{"formula": "Mg3ZnO4", "sg": "R-3m", "case": "-2.25% biaxial strain in the (10-10) plane, other dimensions held", "xc": "DFT-PBEsol", "remark": "doubtful", "average in-plane normal stress (+ tensile, − compressive) [GPa]": -10.12}
{"formula": "orthorhombic YIrC2", "sg": "Amm2", "xc": "DFT-PBE", "calculated band gap Eg [eV]": 0.0}
{"formula": "FeCo4", "sg": "C2/m", "xc": "WC", "DOS within ~0.2 eV of EF [states/eV per atom]": 1.015, "spin polarisation of the electronic states near the Fermi level [%]": -60.37, "maximum site-projected spin moment [μ_B]": 2.467}
{"formula": "orthorhombic La3NbO7", "sg": "Cmcm", "case": "-1.2% isotropic strain within the (001) plane", "xc": "DFT-r2SCAN", "maximum distance from Nb to its first-shell neighbors [Å]": 2.018, "strain perpendicular to the (001) plane [%]": 0.846}
{"formula": "WMoTe4", "case": "sheet", "xc": "GLLB-SC", "calculated band gap Eg [eV]": 1.7}
{"formula": "Y2CdP2Br2", "sg": "R3m", "case": "+0.75% biaxial strain in the (0001) plane", "xc": "DFT-PBE", "atomic volume [Å3/atom]": 30}
{"formula": "brownmillerite barium indate", "case": "under uniaxial strain of -1% in the [100] direction", "xc": "WC", "remark": "doubtful", "mh* (harmonic average over directions) [m0]": 0.758}
{"formula": "orthorhombic sodium antimonide", "sg": "Pmm2", "case": "under uniaxial strain of +0.8% in the [010] direction", "xc": "DFT-PBEsol", "strain energy per atom [meV/atom]": 0.160, "uniaxial stress (tension positive) [GPa]": 0.296}
{"formula": "InGaSe2", "case": "sheet, on the lattice of InGaS2", "xc": "HSE03", "remark": "doubtful", "electron affinity χ [eV]": 3.4}
{"formula": "MgMnSe2", "sg": "P-3m1", "xc": "DFT-PBE", "remark": "not the ground state", "mh* (harmonic average over directions) [m0]": 0.383, "maximum site-projected spin moment [μ_B]": 4.320}
{"formula": "MgCd2ZnO4", "sg": "P3m1", "case": "-1% biaxial strain in the (11-20) plane", "xc": "MACE-MPA-0 (machine-learned potential)", "strain energy per atom [meV/atom]": 1.313, "average in-plane normal stress (+ tensile, − compressive) [GPa]": -1.424}
{"formula": "double perovskite BYNO", "case": "keeping the Ba2ScNbO6 lattice", "expt.": "unstrained Ba2YNbO6 (Fm-3m): band gap 3.8 eV (powder, diffuse reflectance)", "xc": "r²SCAN0", "calculated band gap Eg [eV]": 5.7}
{"formula": "rutile hafnium oxide", "sg": "P42/mnm", "xc": "DFT (LDA)", "elastic constant C33 [GPa]": 503.4, "elastic constant C44 [GPa]": 106.3}
{"formula": "L10 AuAg", "sg": "P4/mmm", "case": "+1% biaxial strain in the (100) plane, other dimensions held", "xc": "DFT-PBEsol", "DOS within ~0.2 eV of EF [states/eV per atom]": 0.241, "average vF [10⁵ m/s]": 11.59, "strain energy per atom [meV/atom]": 3.183, "average in-plane normal stress (+ tensile, − compressive) [GPa]": 3.051}
{"formula": "cadmium dolomite (Mg0.5Cd0.5CO3)", "expt.": "volume 10.30 Å³/atom (diffraction)", "xc": "PET-MAD-S 1.6 (machine-learned potential)", "atomic volume [Å3/atom]": 10}
{"formula": "BN", "case": "sheet, -1% biaxial strain in its plane", "xc": "Tersoff (force field)", "strain energy per atom [meV/atom]": 6.297, "average in-plane stress σ2D (+ tensile, − compressive) [N/m]": -3.825}
{"formula": "bcc cesium", "xc": "DFT (LDA)", "DOS within ~0.2 eV of EF [states/eV per atom]": 0.975, "average vF [10⁵ m/s]": 6.202}
{"formula": "cubic Gd6Fe7Pt16", "sg": "Fm-3m", "xc": "PBE+U", "calculated lowest unoccupied minus highest occupied band energy on the Brillouin-zone sampling grid (can exceed the band gap, 0 if smaller than 0.1 eV) [eV]": 0.00}
{"formula": "orthorhombic ordered Sn0.5Ge0.5O", "sg": "Cmc21", "case": "at a pressure of 1 GPa", "xc": "DFT-HSE06", "calculated minimum direct band gap [eV]": 2.823}
{"formula": "β-Sn3N4", "sg": "P63/m", "xc": "DFT-PBE", "ΔHf [eV per atom]": 0.4}
{"formula": "rhombohedral ordered ScGa0.5Al0.5O3", "sg": "R3", "xc": "DFT-PBEsol", "calculated band gap Eg [eV]": 4.8}
{"formula": "SrMnSbF", "sg": "P4/nmm", "case": "+3% uniaxial strain along [001]", "xc": "DFT-PBEsol", "atomic volume [Å3/atom]": 21}
{"formula": "ZrMoS4", "case": "2D sheet", "xc": "DFT-PBE", "DOS within ~0.2 eV of EF [states/eV per atom]": 0.561}
{"formula": "hexagonal titanium carbide", "sg": "P63/mmc", "expt.": "TiC (Fm-3m): volume 10.13 Å³/atom (diffraction)", "xc": "GFN1-xTB (tight binding)", "atomic volume [Å3/atom]": 12}
{"formula": "tetragonal Fe2RhCoAl4", "sg": "P4/mmm", "xc": "SevenNet-l3i5 (machine-learned potential)", "atomic volume [Å3/atom]": 12}
{"formula": "monoclinic ordered Hf0.25Ti0.75Si", "sg": "Pm", "case": "-4.5% isotropic strain within the (001) plane", "xc": "DFT-PBEsol", "DOS within ~0.2 eV of EF [states/eV per atom]": 0.335}
{"formula": "Zn4Ga7Al", "sg": "Amm2", "case": "on the lattice of Au4Ga7Al", "xc": "WC", "DOS within ~0.4 eV of EF [states/eV per atom]": 0.345}
{"formula": "hexagonal Na2Pt", "sg": "P63/mmc", "xc": "DFT-PBEsol", "remark": "doubtful", "ρ [g/cm^3]": 6.452}
{"formula": "orthorhombic Zr4CN3", "sg": "Cmmm", "case": "under uniaxial strain of -2% in the [001] direction", "xc": "DFT-PBEsol", "calculated band gap Eg [eV]": 0.0}
{"formula": "bcc iron", "case": "at a pressure of 2 GPa", "expt.": "Fe (bcc, Im-3m) at ambient pressure: bulk modulus 168.3 GPa", "xc": "DFT-r2SCAN", "compression modulus [GPa]": 190}
{"formula": "orthorhombic ordered Mg0.5Cd0.5SnO3", "sg": "Pmn21", "case": "+0.75% isotropic strain within the (001) plane", "xc": "DFT-PBEsol", "remark": "doubtful", "mh* (harmonic average over directions) [m0]": 1.751}
{"formula": "hunchunite (Au2Pb)", "case": "+1% isotropic strain within the (001) plane", "xc": "EAM (force field)", "remark": "without LO-TO splitting", "ω_max(Γ) [cm-1]": 125}